When ScTi2NiO6 in R3, #146 is calculated with r2SCAN, the net spin moment is 0.10 μ_B/atom.
When RbFeGaF6 in P312 is calculated with PBEsol, the heat of formation is -2.45 eV per atom.
We ran HSEsol on BiVCl6 in R-3, #148 (uniaxial [0001] strain of -2%) and found that its largest single-site spin moment (m_max) is 1.876 μB.
We ran PBEsol on SbRuO3 in Pm-3m, #221 (remark: doubtful) and found that its heat of formation is -0.62 eV per atom.
When HfZrSnSe6 in P3m1 (at 1.5 GPa) is calculated with PBEsol, the density of states N(E) averaged over approximately EF ± 0.2 eV is 0.414 states/eV per atom.
When KCuF6 in R-3, #148 is calculated with PBEsol, the bulk modulus B is 16 GPa.
We ran MACE-MPA-0 (machine-learned potential) on TiGeO4 in I-4, #82 and found that its elastic constant C44 is 6.89 GPa, its Poisson's ratio (Hill) is 0.229, its longitudinal acoustic velocity (polycrystalline average) is 3.621 km/s, its speed of sound (shear waves, polycrystal) is 2.146 km/s and its elastic Debye temperature θD is 257.6 K.
When Zn4GeTeSe4 in I4/m, #87 is calculated with HSE06, the density of states N(E) averaged over approximately EF ± 0.2 eV is 0.116 states/eV per atom.
When C4H9NO4Se in Pc, #7 ((001) in-plane biaxial strain of -0.8%) is calculated with DD-r²SCANH, the calculated smallest direct gap is 7.321 eV.
When ordered Mg0.25Cd0.75Te in I-42m, #121 ((110) in-plane biaxial strain of +1.5%) is calculated with HSE06, the unit-cell edge length a is 6.542 Å, the lattice parameter c is 13.27 Å, the crystal density is 5.099 g/cm^3, the ⟨dNN⟩ is 2.827 Å, the minimum first-shell distance around Cd is 2.851 Å and the maximum distance from Cd to its first-shell neighbors is 2.866 Å.
When MnS6F2 in C2/m, #12 is calculated with rev-vdW-DF2, the largest single-site spin moment (m_max) is 4.459 μB.
We ran GAM on Ce2N2Cl5 in Cmmm, #65 (remark: doubtful: it includes the strain energy of another functional's geometry) and found that its heat of formation is -0.73 eV per atom.
When Cu2AgIn4 in R-3m, #166 is calculated with HSE06, the min. optical phonon freq. at Γ (imag. as negative) is 57.90 cm-1.
When Pb2LaNbO6 in C2/m is calculated with evGW+BSE, the refractive index at 589 nm including excitonic effects is 2.660.
When V2SnO6 in P-31m, #162 (ferromagnetic configuration) is calculated with PBEsol, the density of states N(E) averaged over approximately EF ± 0.4 eV is 0.497 states/eV per atom, the spin polarization P close to the Fermi level is 61.60 % and the largest single-site spin moment (m_max) is 0.680 μB.
When Ba2CuNi3P8 in P-4m2, #115 is calculated with r2SCAN, the unit-cell edge length a is 6.547 Å, the lattice parameter c is 5.812 Å, the crystal density is 5.080 g/cm^3, the ⟨dNN⟩ is 2.364 Å, the minimum first-shell distance around Cu is 2.294 Å and the maximum distance from Cu to its first-shell neighbors is 2.294 Å.
When C6H4BCl3N2Se in C2/m (at 6 GPa) is calculated with HSE06+D3(BJ), the V/N is 11.2 A^3/atom. As measured, C6H4BCl3N2Se (C2/m) at ambient pressure has a volume of 14.43 Å³/atom (296 K, diffraction).
We ran PBEsol on MnCoB2 in Pmc2_1, #26 (at p = 2 GPa) and found that its V/N is 7.8 A^3/atom.
We ran rev-vdW-DF2 on TiSnVS6 in P-31c, #163 (remark: doubtful) and found that its heat of formation is -0.91 eV per atom.
We ran r2SCAN on GaB4AsSb4 in Cm, #8 ((001) in-plane biaxial strain of -1.2%) and found that its V/N is 18.7 A^3/atom.
When CdHg3S4 in P-43m (+3% biaxial strain in the (110) plane, other dimensions held) is calculated with r2SCAN, the ⟨dNN⟩ is 2.607 Å, the minimum first-shell distance around Hg is 2.619 Å and the maximum distance from Hg to its first-shell neighbors is 2.626 Å.
When C2H6N10S2 in P-1, #2 (at p = 6 GPa) is calculated with PET-OMat-S+D3(BJ) (machine-learned potential) (remark: without LO-TO splitting), the maximum zone-center phonon frequency (no LO-TO splitting) is 3034 cm-1.
We ran PBEsol on Gd6TaO12 in R-3, #148 and found that its density of states N(E) averaged over approximately EF ± 0.4 eV is 0.260 states/eV per atom, its spin polarization P close to the Fermi level is 94.37 % and its largest single-site spin moment (m_max) is 6.738 μB.
When ordered NiSe1.5S0.5 in C2/m, #12 (C2/m atomic arrangement with 33% mixed pairs) is calculated with BEEF-vdW, the density of states N(E) averaged over approximately EF ± 0.4 eV is 0.491 states/eV per atom.